Calculated properties

With DFT-LDA, we obtain for MnGe2 in I4/mcm a density of states within about 0.4 eV of the Fermi level of 0.824 states/eV per atom and a largest spin moment on one atom of 0.000 μB.

Calculations on Cu9InSn2 in P-6m2 (cell parameters taken from Ag9InSn2) with r2SCAN meta-GGA yield a density of states within about 0.4 eV of the Fermi level of 0.337 states/eV per atom.

Calculations on FeRh2Al in P4/mmm (spins 120° spiral) with DFT (PBEsol) yield a density of states within about 0.4 eV of the Fermi level of 0.875 states/eV per atom, a largest spin moment on one atom of 3.172 μB and an energy relative to the parallel start of 95.87 meV per Fe atom.

Calculations on Sc2Hf3Fe in P63/mmc with r2SCAN meta-GGA yield a density of states within about 0.4 eV of the Fermi level of 1.346 states/eV per atom, a shear modulus (Hill average) of 14.69 GPa, a Young's modulus (Hill average) of 41.82 GPa, an elastic constant C11 of 158.3 GPa, an elastic constant C12 of 62.54 GPa and an elastic constant C13 of 59.93 GPa.

With DFT (PBEsol), we obtain for Rb2PdPtO4 in C2 (ordered variant in C2) (remark: doubtful: it relaxed to a cell whose proportions differ from the given one's by over 8%) a density of states within about 0.4 eV of the Fermi level of 0.632 states/eV per atom and an energy relative to the Amm2 order of 0.238 meV/atom.

With HSE12s, we obtain for Y8C2BiPb3 in Amm2 (-0.8% isotropic strain within the (001) plane) a density of states within about 0.4 eV of the Fermi level of 0.418 states/eV per atom.

With DFT-LDA, we obtain for NbTe2 in P63/mmc (under biaxial strain of +2% in the (0001) plane, other dimensions fixed) a density of states within about 0.4 eV of the Fermi level of 0.695 states/eV per atom.

Calculations on Sn2C11Si in R3m with r2SCAN meta-GGA (remark: doubtful) yield a density of states within about 0.4 eV of the Fermi level of 0.064 states/eV per atom.

Calculations on LaOsAl4 in Pmma (+1.2% isotropic strain within the (010) plane) with HSE06 hybrid DFT yield a density of states within about 0.4 eV of the Fermi level of 0.313 states/eV per atom.

With r2SCAN+D3(BJ), we obtain for TaNb5C3Te6 in Cm a density of states within about 0.4 eV of the Fermi level of 0.293 states/eV per atom, a shear modulus (Hill average) of 30.93 GPa, a Young's modulus (Hill average) of 79.17 GPa and a Poisson's ratio (Hill average) of 0.280.

Calculations on HfNb6C2N5 in Imm2 (at 8 GPa) with HSE06 hybrid DFT yield a density of states within about 0.4 eV of the Fermi level of 0.332 states/eV per atom.

Experiment gives Pb4Fe3O8Cl (P4/mmm) at ambient pressure an ordered moment of 3.94 μB (for Fe, 10 K, neutron powder diffraction). With DFT (PBEsol), we obtain for Pb4Fe3O8Cl in P4/mmm (at 3 GPa) a density of states within about 0.4 eV of the Fermi level of 0.409 states/eV per atom, a spin polarisation near the Fermi level of -67.05 % and a largest spin moment on one atom of 3.479 μB.

With HSE06 hybrid DFT, we obtain for Nb2WReS8 in Pmm2 (cell parameters taken from Nb2WReSe8) a density of states within about 0.4 eV of the Fermi level of 0.224 states/eV per atom, a spin polarisation near the Fermi level of -44.37 % and a largest spin moment on one atom of 0.548 μB.

With r2SCAN meta-GGA, we obtain for Ga6AsBi5 in R3 a density of states within about 0.4 eV of the Fermi level of 0.067 states/eV per atom.

In the lab, unstrained Mn5Ge3 (hexagonal Mn5Si3-type (D8_8), P63/mcm) shows an ordered moment of 2.35 μB (powder, for Mn, 50 K, vibrating sample magnetometry). With DFT-LDA, we obtain for hexagonal Mn5Ge3 in P63/mcm (+2.4% isotropic strain within the (0001) plane) a density of states within about 0.4 eV of the Fermi level of 0.976 states/eV per atom, a spin polarisation near the Fermi level of -1.26 % and a largest spin moment on one atom of 2.825 μB.

With DFT (PBEsol), we obtain for Y8Te3Se in Amm2 a density of states within about 0.4 eV of the Fermi level of 0.800 states/eV per atom, a shear modulus (Hill average) of 33.12 GPa, a Young's modulus (Hill average) of 85.22 GPa, a Poisson's ratio (Hill average) of 0.286, a longitudinal speed of sound in a polycrystal of 4.172 km/s and a transverse speed of sound in a polycrystal of 2.282 km/s.

Calculations on Sc2IrCo in I41/amd with r2SCAN meta-GGA yield a density of states within about 0.4 eV of the Fermi level of 0.332 states/eV per atom, a spin polarisation near the Fermi level of 17.62 % and a largest spin moment on one atom of 1.139 μB.

With DFT (PBEsol), we obtain for Hf6PtSn in P-3 (+1.5% isotropic strain within the (0001) plane) a density of states within about 0.4 eV of the Fermi level of 0.840 states/eV per atom, an energy relative to the unstrained cell of 5.960 meV/atom and a mean in-plane stress, positive in tension of 3.207 GPa.

Calculations on NbV7B8 in C2 (+1% isotropic strain within the (001) plane) with DFT (PBEsol) yield a density of states within about 0.4 eV of the Fermi level of 0.364 states/eV per atom, an energy relative to the unstrained cell of 4.078 meV/atom and a mean in-plane stress, positive in tension of 6.909 GPa.

Calculations on NiAlCl6 in C2/m (+3% isotropic strain within the (100) plane) with optPBE-vdW yield a density of states within about 0.4 eV of the Fermi level of 0.332 states/eV per atom, a spin polarisation near the Fermi level of 79.36 % and a largest spin moment on one atom of 0.680 μB.

With rMS-RPBEl, we obtain for Ni12AlP3 in P4/mmm (at 12 GPa) a density of states within about 0.4 eV of the Fermi level of 0.706 states/eV per atom.

Calculations on Co4CuSe8 in F-43m (+0.5% isotropic strain within the (111) plane) with GAM yield a density of states within about 0.4 eV of the Fermi level of 0.717 states/eV per atom, an energy relative to the unstrained cell of 0.155 meV/atom and a mean in-plane stress, positive in tension of 0.361 GPa.

With MS0, we obtain for AlGaNAs in Pmm2 (Pmm2 ordering, 67% unlike pairs) a density of states within about 0.4 eV of the Fermi level of 0.110 states/eV per atom and an energy relative to the Pmm2 order with 44% unlike pairs of -7.039 meV/atom.

With DFT (PBEsol), we obtain for Cd4La3LuPd8 in R-3m a density of states within about 0.4 eV of the Fermi level of 0.487 states/eV per atom.